First-principles data

- Li2Cu2SiTe3Se (space group Pnma): r2SCAN meta-GGA volume 24 Å³ per atom
- LaRuSi (space group P4/nmm): r2SCAN meta-GGA volume 22 Å³ per atom [observed: volume 20.92 Å³/atom (diffraction)]
- BN (space group P6_3mc): r2SCAN+D4 volume 6 Å³ per atom [observed: BN (F-43m): volume 5.91 Å³/atom (diffraction)]
- IrV3O9 (space group P-31c): r2SCAN meta-GGA volume 18 Å³ per atom
- Re3GeAs6 (space group I4/mmm): r2SCAN+rVV10 volume 17 Å³ per atom
- MnTi2O6 (space group I4_1/amd): r2SCAN meta-GGA volume 11 Å³ per atom
- NbAlSb (space group P4/nmm): r2SCAN+rVV10 volume 20 Å³ per atom
- Ho6Ni16Si7 (space group Fm-3m): r2SCAN meta-GGA volume 14 Å³ per atom
- alpha-BeCl2: HSE06+D3 volume 22 Å³ per atom [observed: volume 22.58 Å³/atom (diffraction)]
- ScMn2Fe4InSn5 (space group Amm2): r2SCAN meta-GGA volume 18 Å³ per atom
- Ni(HF2)3 (space group P-1): r2SCAN+U volume 11 Å³ per atom
- Zr10C9 (space group C2/c): r2SCAN meta-GGA volume 14 Å³ per atom
- HfZr3N (space group Pmn2_1): r2SCAN meta-GGA volume 19 Å³ per atom
- CsPb2Nb3O10 (space group Pmc21): HSEsol volume 15 Å³ per atom
- Zr3GaBiN2 (space group P2_1/m): r2SCAN meta-GGA volume 17 Å³ per atom
- Ca3Mn2Si3O12 (space group C2/c): HSE06 hybrid DFT volume 11 Å³ per atom [observed: Ca3Mn2Si3O12 (Ia-3d): volume 10.99 Å³/atom (diffraction)]